First-principles data

Calculations on Ru5RhPt2 (space group P3m1, trigonal) with PET-OMAD-S (machine-learned potential) (remark: without LO-TO splitting) yield a top optical phonon of 269 cm-1.
With r2SCAN meta-GGA, we obtain for Pd substituting for Ir in ScIr2In (space group P4/mmm) (1 in 16) a lattice constant a of 4.331 Å, a lattice constant c of 3.533 Å, a mean distance from the doped site to its 12 nearest neighbours of 2.897 Å and a change in volume per atom of 0.350 %.
Calculations on a neutral As_{In} center (site 2 of 2) in In2Al2PAs3 (space group P3m1, trigonal) (32 atoms per supercell) with DFT (PBEsol) yield a calculated widest gap near the Fermi level of 0.272 eV and a calculated gap between filled and empty levels of 0.272 eV.
Calculations on the (001) Co2PtNi8 surface (space group C2/m, monoclinic) (10.7 Å thick film) with HSE06 hybrid DFT (remark: doubtful: the cells may be in different spin or electronic states, so their differences needn't come from the stated change) yield a net moment of 1.0 μB/atom.
Calculations on vanadium on the titanium site in TiCr2 (space group Fd-3m, cubic) (1/8 substitution) with r²SCAN-L (remark: doubtful: it includes the strain energy of another functional's geometry) yield a substitution energy of 0.3 eV.
Calculations on the (100) BeZn3Se4 surface (space group I-42m, tetragonal) (5.5 Å thick film) with WC yield an electron affinity of 4.8 eV.
With SevenNet-0 (machine-learned potential), we obtain for karrooite (MgTi2O5) (space group Cmcm) a volume of 12 Å³/atom. Experiment gives it a volume of 11.37 Å³/atom (diffraction).
Calculations on a (101) film of Y3Rh2Sn (~10 Å thick, indexed on the ordered crystal's axes, outermost Rh replaced by Pt) with r2SCAN meta-GGA yield a density of states within about 0.2 eV of the Fermi level of 0.632 states/eV per atom.